{"formula": "AgCu4PdSn2", "sg": "#25", "xc": "r²SCAN", "volume [Å³ per atom]": 15.2}
{"formula": "ScSi2", "sg": "Cmcm", "xc": "HSE06", "volume [Å³ per atom]": 16.6, "experiment": "ScSi2 (P6/mmm): volume = 15.02 Å³/atom (diffraction)"}
{"formula": "MgO6PbTaY", "sg": "#216", "xc": "rMS-RPBEl", "volume [Å³ per atom]": 12.7}
{"formula": "AsBeNa", "sg": "#194", "case": "+2% biaxial strain in the (10-10) plane", "xc": "PET-OMAD-S (machine-learned potential)", "volume [Å³ per atom]": 19.2, "experiment": "unstrained AsBeNa (P63/mmc): volume = 18.85 Å³/atom (diffraction)"}
{"formula": "GeSeTe", "sg": "#71", "case": "at 3 GPa", "xc": "r²SCAN+D3(BJ)-ATM", "volume [Å³ per atom]": 27.7}
{"formula": "1T-NbS2", "sg": "P-3m1", "case": "+1% uniaxial strain along [11-20]", "xc": "GFN1-xTB (tight binding)", "volume [Å³ per atom]": 15.4}
{"formula": "Au3Ni2Y3", "sg": "#189", "xc": "r²SCAN", "volume [Å³ per atom]": 19.9}
{"formula": "SScY", "sg": "#129", "xc": "r²SCAN", "volume [Å³ per atom]": 20.1}